Simulation summary

Crystal; Space group; Functional; Result; experiment
BaH2S8; P-1; r2SCAN+rVV10; "electron effective mass parallel to the layers 1.8 m0; conduction-band density-of-states effective mass 2.4 m0; conduction band effective density of states Nc at 300 K 9.4e+19 per cm³; splitting between the lowest and second-lowest conduction bands 0.28 eV; hole effective mass 1.4 m0; in-plane hole effective mass m*h,∥ 1.1 m0"; -
CaCl2·H2O; Pnma; r2SCAN+rVV10; "shortest O–H distance 0.97 angstrom; shortest H–Cl distance 2.41 angstrom; shortest Ca–O distance 2.48 angstrom"; -
AgBiOS; Pcca; r2SCAN meta-GGA; "computed smallest direct band-gap energy Eg,dir 1.91 eV; computed band gap with SOC 1.29 eV"; AgBiOS (tetragonal ZrSiCuAs type, P4/nmm): band gap = 1.5 eV (powder, diffuse reflectance UV-Vis)
BaFeCr2O8; P-1; r2SCAN+U; V/N 15.1 Å^3/atom; -
lanthanum europium zirconium oxide La3EuZr4O14; R-3m; r2SCAN meta-GGA; V/N 14.2 Å^3/atom; -
Ir2ZnIn intermetallic; Fm-3m; r2SCAN meta-GGA; "mean Bader atomic volume of iridium 18.9 Å3; mean Bader atomic volume of zinc 10.3 Å3; mean Bader atomic volume of indium 12.7 Å3"; -
lithium actinium copper oxide LiAc4CuO8; Cmmm; r2SCAN meta-GGA; "me*[100] 0.93 m0; me* along c 0.93 m0"; -
Pt2NiSn intermetallic; P4/mmm; r2SCAN meta-GGA; "Sn 5p PDOS per atom integrated over occupied states 2.6; band center ε_5p − EF of occupied Sn states -5.17 eV"; -
barium iridium indium germanide BaIr4In2Ge4; I-42m; r2SCAN meta-GGA; "shear modulus G 83.8 GPa; E 210 GPa; Poisson's coefficient ν 0.25; mass per unit volume 11 g/cc; bulk modulus −V(∂P/∂V) 141 GPa; universal anisotropy index (5G_V/GR + KV/KR − 6) 0.14"; -
V15Al intermetallic; Pm-3m; r2SCAN meta-GGA; "electric field gradient (EFG) Vzz at aluminum nuclei -0.12 ×10²¹ V/m²; asymmetry parameter of the electric field gradient at Al 0.00; unsigned quadrupole coupling constant (QCC) of Al 0.432 MHz; maximum aluminum nuclear quadrupole resonance (NQR) frequency 0.130 MHz"; -
tantalum niobium boride TaNbB; Cmcm; r2SCAN meta-GGA; "real dielectric function ε1(633 nm) 5.0; imaginary part of the dielectric function at 633 nm 20"; -
P; Imma; r2SCAN meta-GGA; "imaginary part of the dielectric constant due to interband transitions at 0.5 eV 57; imaginary part of the dielectric constant due to interband transitions at 0.75 eV 51; imaginary part of the dielectric constant due to interband transitions at 1 eV 40; imaginary part of the dielectric constant due to interband transitions at 1.25 eV 36; imaginary part of the dielectric constant due to interband transitions at 1.5 eV 35; imaginary part of the dielectric constant due to interband transitions at 2 eV 37"; -